crystal, symmetry, case, method, remark, result, experiment
CKN, "Pmmn, no. 59", shear strain of +2.25% between the [001] and [100] directions, r2SCAN, -, lowest q = 0 optical phonon frequency ν_opt (minus sign if imaginary) 56.79 1/cm; mean electronic dielectric constant ε_∞ 2.026; zero-frequency electronic refractive index (directional average) 1.423, "unstrained CKN (Fm-3m): refractive index = 1.41 (single crystal, at 589 nm, 298 K)"
LaSi2, "I41/amd, no. 141", same cell size and shape as YSi2, HISS, -, N(E) within ~0.2 eV of E_F 0.267 states/eV per atom, -
AlAsIn3P3, "Amm2, no. 38", +2.4% (010) biaxial strain, HSE06, -, computed lowest direct band-gap energy E_dir 1.166 eV, -
AgCu4Ti, "F-43m, no. 216", -, PET-OMAD-S (machine-learned potential), -, lowest q = 0 optical phonon frequency ν_opt (minus sign if imaginary) 85.83 1/cm, -
delta-AuSn, -, "+3% strain along the [1-100] axis, no transverse cell relaxation", HISS, -, "N(E) within ~0.2 eV of E_F 0.306 states/eV per atom; mean carrier speed at the Fermi energy 12.00 10⁵ m/s; strain energy 5.953 meV per atom; σ (uniaxial, tension positive) 2.815 GPa", -
CoSi2, "I4/mcm, no. 140", -, optB88-vdW, without LO-TO splitting, highest-frequency Γ mode without LO–TO splitting 404 1/cm, -
monoclinic Ga2Se3, -, -, DD-RSH-CAM, -, computed energy gap 2.4 eV, band gap = 2.28 eV (optical absorption edge)
AlCTiY2, "P4/mmm, no. 123", -, PBEsol, -, compression modulus 101 GPa, -
CsIn2O2Rb, "Cm, no. 8", -, MACE-MPA-0 (machine-learned potential), -, cell volume per atom 29 Å³ per atom, -
Ca3SnTe4, "I-42m, no. 121", -, PBEsol, without LO-TO splitting, highest-frequency Γ mode without LO–TO splitting 185 1/cm, -
Au2CdMg5Pt4, "I4/mmm, no. 139", -, r2SCAN, -, "N(E) within ~0.4 eV of E_F 0.243 states/eV per atom; highest phonon frequency at q = 0 for the cell used in the calculation 315.0 1/cm; energy of mixing ΔE_mix (reference states: Mg3Pt2Au and Cd3Pt2Au, both in space group P4/mmm) 5.979 meV per atom", -
AsBiMg2O6, "Cmcm, no. 63", -, r2SCAN, -, cell parameter a 7.894 Å; unit-cell parameter b 12.28 Å; c-axis lattice parameter 5.399 Å; ρ_calc 5.440 g/cm^3; mean nearest-neighbor separation 1.861 Å; mean separation ⟨d⟩ between bismuth and its 4 closest neighbors 2.218 Å, -
Al2HfN2, "C2/m, no. 12", -, rVV10, -, N(E) within ~0.4 eV of E_F 0.295 states/eV per atom, -
S3Ti, "Cmcm, no. 63", -0.75% (010) biaxial strain, HSE06+D3(BJ), -, computed energy gap 0.9 eV, unstrained S3Ti (P21/m): optical gap = 1.0 eV (rounded literature value)
AlH6NaSr, "F-43m, no. 216", -, LDA, -, mean electronic dielectric constant ε_∞ 4.124; zero-frequency electronic refractive index (directional average) 2.031; double refraction (n_e − n_o) 0.000, -
Al4BInP6, "P3m1, no. 156", -, GFN1-xTB (tight binding), -, compression modulus 77 GPa, -